Computed values

Compound  Symmetry  Case  Functional  Remark  Result  experiment
monoclinic Y₂Re₂CSi₂  C2/m  pressure: 3 GPa  DFT (r2SCAN)  -  unit-cell edge length a 10.85 Å; unit-cell parameter b 3.972 Å; lattice parameter c 6.882 Å; density 8.735 g/cc; mean nearest-neighbour distance 2.271 Å; smallest first-neighbour distance of silicon 2.434 Å  -
rhombohedral ZrRh₄Ga₃  R-3m  -1% (0001) biaxial strain  DFT (r2SCAN)  -  unit-cell edge length a 4.315 Å; lattice parameter c 21.49 Å; density 10.24 g/cc; mean nearest-neighbour distance 2.587 Å; smallest first-neighbour distance of zirconium 2.709 Å; distance from Zr to its farthest first-shell neighbor 3.061 Å  -
trigonal PtZr₃Se₆Te₂  P3m1  pressure: 4.5 GPa  r2SCAN+rVV10  -  unit-cell edge length a 3.761 Å; lattice parameter c 22.94 Å; density 7.077 g/cc; mean nearest-neighbour distance 2.657 Å; mean bond length between the Pt site and its 6 nearest neighbours 2.570 Å  -
C40H60N2O6  P-1  at 2 GPa  rVV10  -  unit-cell edge length a 4.696 Å; unit-cell parameter b 10.28 Å; density 1.426 g/cc; mean nearest-neighbour distance 1.127 Å; smallest first-neighbour distance of nitrogen 1.362 Å; distance from N to its farthest first-shell neighbor 1.474 Å  C40H60N2O6 (P-1): a = 5.097, b = 10.746, c = 16.604 Å (single crystal, 120 K, single-crystal X-ray diffraction, on the paper's own axes)
orthorhombic Ti₃Sn  -  -  DFT (r2SCAN)  -  unit-cell edge length a 5.733 Å; unit-cell parameter b 10.49 Å; lattice parameter c 4.736 Å; density 6.116 g/cc; mean nearest-neighbour distance 2.819 Å; smallest first-neighbour distance of titanium 2.772 Å  a = 5.87, b = 10.37, c = 4.76 Å (93 K, powder X-ray diffraction, on the paper's own axes); Ti3Sn (P63/mmc): density 6 g/cm³
Cu2CdSiTe3S  Pc  -  hybrid DFT (HSE06)  -  unit-cell edge length a 6.897 Å; unit-cell parameter b 7.164 Å; lattice parameter c 10.76 Å; density 5.486 g/cc; mean nearest-neighbour distance 2.399 Å; lattice parameter β (conventional cell) 129.0 deg  -
Mn3Fe2Ni2  Imm2  at 20 GPa  DFT-PBEsol  doubtful  unit-cell edge length a 2.352 Å; unit-cell parameter b 3.453 Å; lattice parameter c 16.63 Å; density 9.689 g/cc; mean nearest-neighbour distance 2.351 Å; smallest first-neighbour distance of nickel 2.350 Å  -
orthorhombic Cu₂ZnSnS₄  Pmn2₁  pressure: 12 GPa  hybrid DFT (HSE06)  -  unit-cell edge length a 7.333 Å; unit-cell parameter b 6.363 Å; lattice parameter c 6.110 Å; density 5.119 g/cc; mean nearest-neighbour distance 2.234 Å; smallest first-neighbour distance of zinc 2.251 Å  Cu2ZnSnS4 (kesterite, I-4) at ambient pressure: density 4.56 g/cm³
rhombohedral Sr₃Sb₂O₈  R-3m  +2% (0001) biaxial strain  DFT (r2SCAN)  -  unit-cell edge length a 6.053 Å; lattice parameter c 20.03 Å; density 4.974 g/cc; mean nearest-neighbour distance 2.009 Å; smallest first-neighbour distance of antimony 1.864 Å; distance from Sb to its farthest first-shell neighbor 1.889 Å  -
Hf3Zr2N4  C2/m  -2.4% biaxial strain in the (001) plane  DFT (r2SCAN)  -  unit-cell edge length a 10.34 Å; unit-cell parameter b 3.122 Å; lattice parameter c 8.005 Å; density 11.28 g/cc; mean nearest-neighbour distance 2.200 Å; smallest first-neighbour distance of nitrogen 2.179 Å  -
tetragonal CaAgAsS₄  I-4  100% unlike-species pairs, I-4 ordering  hybrid DFT (HSE06)  -  unit-cell edge length a 6.554 Å; lattice parameter c 9.257 Å; density 2.933 g/cc; mean nearest-neighbour distance 2.307 Å  -
L12 NbRu₃  Pm-3m  -  DFT (r2SCAN)  -  unit-cell edge length a 3.875 Å; density 11.30 g/cc; mean nearest-neighbour distance 2.740 Å; smallest first-neighbour distance of niobium 2.740 Å; distance from Nb to its farthest first-shell neighbor 2.740 Å  -
Cd4Se3Te  Cm  +1.2% biaxial strain in the (100) plane  DFT (r2SCAN)  -  unit-cell edge length a 16.23 Å; unit-cell parameter b 4.474 Å; lattice parameter c 7.727 Å; density 5.478 g/cc; mean nearest-neighbour distance 2.692 Å; smallest first-neighbour distance of selenium 2.665 Å  -
rhombohedral Ca₄MgTe₅  R-3m  pressure: 1.5 GPa  hybrid DFT (HSE06)  -  unit-cell edge length a 4.395 Å; lattice parameter c 54.00 Å; density 4.537 g/cc; mean nearest-neighbour distance 3.094 Å; smallest first-neighbour distance of tellurium 2.994 Å; distance from Te to its farthest first-shell neighbor 3.157 Å  -
Ga7N3As3Sb  Imm2  +1% uniaxial strain along [100]  DFT (r2SCAN)  -  unit-cell edge length a 3.704 Å; unit-cell parameter b 3.722 Å; lattice parameter c 36.68 Å; density 5.758 g/cc; mean nearest-neighbour distance 2.221 Å; smallest first-neighbour distance of arsenic 2.383 Å  -
Co5Ag3  P3m1  spins ferromagnetic  DFT-PBEsol  -  unit-cell edge length a 2.632 Å; lattice parameter c 17.27 Å; density 9.911 g/cc; mean nearest-neighbour distance 2.517 Å  -
Hg3Zn3S4Se2  P3m1  +0.75% uniaxial strain along [11-20]  hybrid DFT (HSE06)  -  unit-cell edge length a 4.060 Å; lattice parameter c 20.12 Å; density 6.235 g/cc; mean nearest-neighbour distance 2.457 Å; smallest first-neighbour distance of zinc 2.337 Å; distance from Zn to its farthest first-shell neighbor 2.485 Å  -
triclinic C₁₆H₄I₄P₄  P-1  pressure: 1.5 GPa  r2SCAN+D3(BJ)  -  unit-cell edge length a 6.470 Å; unit-cell parameter b 6.526 Å; lattice parameter c 11.19 Å; density 3.162 g/cc; mean nearest-neighbour distance 1.454 Å; mean bond length between the P site and its 2 nearest neighbours 1.742 Å  -
tetragonal TaRh₄Al₅  P4/mmm  -  DFT (r2SCAN)  -  unit-cell edge length a 2.953 Å; lattice parameter c 15.90 Å; density 8.710 g/cc; mean nearest-neighbour distance 2.597 Å  -
trigonal MnSe  P-3m1  +1% (0001) biaxial strain  r2SCAN+rVV10  -  unit-cell edge length a 4.258 Å; lattice parameter c 6.267 Å; density 4.521 g/cc; mean nearest-neighbour distance 2.543 Å; smallest first-neighbour distance of manganese 2.543 Å; distance from Mn to its farthest first-shell neighbor 3.086 Å  MnSe (P-3m1): a = 4.3 Å (film, 1 layer, low-temperature STM); unstrained MnSe (Fm-3m): density 5.45 g/cm³
Hf2Mn3Ga  R-3m  at 10 GPa  DFT (r2SCAN)  -  unit-cell edge length a 4.804 Å; lattice parameter c 12.27 Å; density 12.01 g/cc; mean nearest-neighbour distance 2.551 Å; smallest first-neighbour distance of gallium 2.471 Å; distance from Ga to its farthest first-shell neighbor 2.471 Å  -
Ta2VS2Se4  P3m1  -  r2SCAN+rVV10  doubtful: the cells may be in different spin or electronic states, so their differences needn't come from the stated change  unit-cell edge length a 3.381 Å; lattice parameter c 19.53 Å; density 6.811 g/cc; mean nearest-neighbour distance 2.527 Å  -
Sn5Pb2Si3  Imm2  +1% biaxial strain in the (001) plane  DFT (r2SCAN)  -  unit-cell edge length a 4.403 Å; unit-cell parameter b 4.492 Å; lattice parameter c 31.86 Å; density 5.755 g/cc; mean nearest-neighbour distance 2.697 Å; smallest first-neighbour distance of tin 2.641 Å  -
monoclinic SrCaSnPbTe₄  P2/m  +2% [010] uniaxial strain  hybrid DFT (HSE06)  -  unit-cell edge length a 7.927 Å; unit-cell parameter b 4.685 Å; lattice parameter c 7.970 Å; density 5.749 g/cc; mean nearest-neighbour distance 3.229 Å; smallest first-neighbour distance of lead 3.292 Å  -
rhombohedral CS₁₄  R-3m  pressure: 2 GPa  HSE06+D3  -  unit-cell edge length a 10.44 Å; lattice parameter c 11.10 Å; density 2.190 g/cc; mean nearest-neighbour distance 1.933 Å; smallest first-neighbour distance of sulfur 1.541 Å; distance from S to its farthest first-shell neighbor 2.031 Å  CS14 (rhombohedral, R-3m) at ambient pressure: a = 10.668, c = 11.551 Å (single crystal, X-ray diffraction)
Ta5Al  C2/m  at 6 GPa  DFT (r2SCAN)  -  unit-cell edge length a 10.24 Å; unit-cell parameter b 3.448 Å; lattice parameter c 6.119 Å; density 14.97 g/cc; mean nearest-neighbour distance 2.809 Å; smallest first-neighbour distance of aluminum 2.805 Å  -
LiNbO3-type ZnGeO₃  -  pressure: 1.5 GPa  hybrid DFT (HSE06)  -  unit-cell edge length a 5.009 Å; lattice parameter c 13.02 Å; density 6.551 g/cc; mean nearest-neighbour distance 1.888 Å; smallest first-neighbour distance of zinc 1.981 Å; distance from Zn to its farthest first-shell neighbor 1.981 Å  -
trigonal Fe₂Pt  P-3m1  pressure: 20 GPa  DFT-PBEsol  -  unit-cell edge length a 4.066 Å; lattice parameter c 5.000 Å; density 14.23 g/cc; mean nearest-neighbour distance 2.453 Å; smallest first-neighbour distance of iron 2.444 Å; distance from Fe to its farthest first-shell neighbor 2.932 Å  -
monoclinic SnPtS₃Se  Pm  -  r2SCAN+rVV10  -  unit-cell edge length a 5.665 Å; unit-cell parameter b 3.659 Å; lattice parameter c 6.297 Å; density 6.220 g/cc; mean nearest-neighbour distance 2.442 Å; lattice parameter β (conventional cell) 90.14 deg  -
monoclinic YSc₆InN₈  C2/m  +3% (001) biaxial strain  DFT (r2SCAN)  -  unit-cell edge length a 10.57 Å; unit-cell parameter b 4.735 Å; lattice parameter c 9.036 Å; density 4.827 g/cc; mean nearest-neighbour distance 2.241 Å; smallest first-neighbour distance of indium 2.221 Å  -
tetragonal Cd₂Zn₃Se₅  I-4m2  +3.6% (001) biaxial strain  hybrid DFT (HSE06)  -  unit-cell edge length a 4.288 Å; lattice parameter c 28.28 Å; density 5.212 g/cc; mean nearest-neighbour distance 2.555 Å; smallest first-neighbour distance of zinc 2.512 Å; distance from Zn to its farthest first-shell neighbor 2.515 Å  -
W3Mo2  Fmmm  +0.75% uniaxial strain along [001]  DFT (r2SCAN)  -  unit-cell edge length a 3.158 Å; unit-cell parameter b 4.478 Å; lattice parameter c 22.50 Å; density 15.51 g/cc; mean nearest-neighbour distance 2.740 Å; smallest first-neighbour distance of tungsten 2.740 Å  -